formula & symmetry & system & functional & remark & result & experiment \\
\hline
SiGe & Cm & -1.6% biaxial strain parallel to (010) & PBE & - & volume 21.6 Å³/atom & - \\
WSeTe & - & nanosheet, uniaxial Δa/a$_0$ = +6% at fixed transverse dimensions, with a the shortest lattice vector & PBE & - & mean distance to the nearest neighbour 2.656 Å; height between the outermost atoms 3.704 Å; shortest distance from Te to its first shell of neighbours 2.865 Å; longest distance from Te to its first shell of neighbours 2.870 Å & - \\
NaLaZr$_2$O$_6$ & Pmma & +1.2% biaxial strain parallel to (010) & r2SCAN & - & mean electron effective mass 0.78 m_e & - \\
ZrGe$_2$SiO$_8$ & C2 & -1.5% biaxial strain parallel to (001) & PBE & - & energy relative to the unstrained cell 0.582 meV/atom; mean in-plane stress, positive in tension -0.344 GPa & - \\
SrMn$_2$V$_2$O$_8$ & R$\bar{3}$ & - & PBE+U & - & volume 13.2 Å³/atom & - \\
ilmenite-type MnSnO$_3$ & R$\bar{3}$ & applied [11$\bar{2}$0]–[0001] shear of +2.25% & r2SCAN & not the ground state & largest spin moment on one atom 4.529 μB & - \\
Th$_3$Pb$_2$ & P4/mbm & - & PBEsol & - & density of states within about 0.2 eV of the Fermi level 0.952 states/eV per atom; shear modulus (Hill average) 38.52 GPa; Young's modulus (Hill average) 99.60 GPa; elastic constant C11 131.2 GPa; elastic constant C12 58.92 GPa; elastic constant C13 58.77 GPa & - \\
In$_3$GaO$_6$ & R$\bar{3}$ & 12% unlike-species pairs, R$\bar{3}$ ordering & PBE & - & density 6.817 g/cm³; mean distance to the nearest neighbour 2.078 Å; lattice constant a 5.437 Å; lattice constant c 29.12 Å & - \\
stannite Cu2CdSiTe4 & I-42m & +0.8% uniaxial strain along [110] & PBEsol & doubtful & mean transverse strain -0.275 % & - \\
MnB$_2$ & P6/mmm & +3% biaxial strain parallel to (0001) & r2SCAN+rVV10 & - & volume 8.2 Å³/atom & unstrained MnB2 (P6/mmm): volume 7.93 Å³/atom (diffraction) \\
Cd6SeSTe4 & P3 & -2.4% uniaxial strain along [1-100] & Stillinger-Weber (force field) & - & energy relative to the unstrained cell 3.492 meV/atom; uniaxial stress, positive in tension -1.464 GPa & - \\
CaMgAsCl & Pmm2 & - & SevenNet-0 (machine-learned potential) & - & volume 25.2 Å³/atom & - \\
Pt$_2$Ni$_2$GeSi$_3$ & Pm & -2% biaxial strain parallel to (010) & PET-OMat-S (machine-learned potential) & - & volume 13.9 Å³/atom & - \\
SnS$_2$ & - & nanosheet, in-plane strain: +3%, biaxial & PET-OMat-S (machine-learned potential) & without LO-TO splitting & highest zone-center phonon frequency 324 cm-1 & - \\
Be & P63/mmc & -1.6% biaxial strain in the (0001) plane & PET-MAD-S 1.6 (machine-learned potential) & - & energy relative to the unstrained cell 4.196 meV/atom; mean in-plane stress, positive in tension -5.383 GPa & - \\
TiSi3C4 & P3m1 & - & PET-OMAD-S (machine-learned potential) & - & elastic constant C44 70.11 GPa; Poisson's ratio (Hill average) 0.262; longitudinal speed of sound in a polycrystal 10.02 km/s; transverse speed of sound in a polycrystal 5.689 km/s; elastic Debye temperature 847.1 K & - \\
rock-salt AlAs & Fm-3m & - & revTPSS & - & volume 18.1 Å³/atom & AlAs (F-43m): volume 22.67 Å³/atom (diffraction) \\
NaLiGa$_2$Se$_4$ & C222$_1$ & uniaxial strain ∥ [010]: +1% & PBEsol & - & longest distance from Li to its first shell of neighbours 2.637 Å; mean transverse strain -0.237 % & - \\
Sn$_7$Si$_5$ & P3m1 & - & PBE & - & density of states within about 0.4 eV of the Fermi level 0.188 states/eV per atom & - \\
ThCr2Si2-type LaPd$_2$As$_2$ & - & -1% biaxial strain parallel to (001) & LDA & - & lowest optical phonon at the zone centre (negative if imaginary) 49.33 cm⁻¹ & - \\
Ti$_4$TeO$_3$ & P$\bar{6}$m2 & - & PBE+U & - & volume 12.9 Å³/atom & - \\
RuCoIr & P3m1 & - & PBEsol & not the ground state & density 15.30 g/cm³; mean distance to the nearest neighbour 2.550 Å; lattice constant a 2.643 Å; lattice constant c 6.320 Å; mean distance from the Ir site to its 12 nearest neighbours 2.640 Å & - \\
InAlSb2 & Cm & +1% uniaxial strain along [010] & MACE-MPA-0 (machine-learned potential) & - & energy relative to the unstrained cell 0.306 meV/atom; uniaxial stress, positive in tension 0.374 GPa & - \\
MnFe$_2$Ni$_5$ & C222 & +1% biaxial strain parallel to (001) & PBEsol & - & volume 11.0 Å³/atom & - \\
Si$_4$GeSn$_3$ & R3m & -1.6% biaxial strain parallel to (0001) & PBE & - & volume 25.9 Å³/atom & - \\
AlGa2N3 & Cmc21 & - & HSE06@PBE & - & theoretical band gap 4.01 eV & AlGa2N3 (alloy, P63mc): band gap 4.09 eV (film, photoluminescence peak) \\
Hf$_3$Zr$_2$C$_2$N$_3$ & Cm & +3% equibiaxial strain in (100), other strain components zero & LAK & - & theoretical band gap 0.00 eV & - \\
TiZrO4 & R-3m & - & PBE & doubtful: it includes the strain energy of another functional's geometry & formation energy -3.03 eV/atom & TiZrO4 (Pbcn): formation enthalpy -2024.1 kJ/mol (298 K) \\
YScIn$_2$N$_4$ & Pm & - & r2SCAN & - & volume 12.9 Å³/atom & - \\
Ti$_3$CN$_2$ & P$\bar{3}$m1 & +1.6% equibiaxial strain in (0001), other strain components zero & PBEsol & - & theoretical band gap 0.00 eV & - \\
Ge2SiN4 & Cc & - & PBEsol & - & mean electron effective mass 0.30 m_e & - \\
Ni9Zn3O16 & C2 & - & PBE+U & - & largest spin moment on one atom 1.790 μB & - \\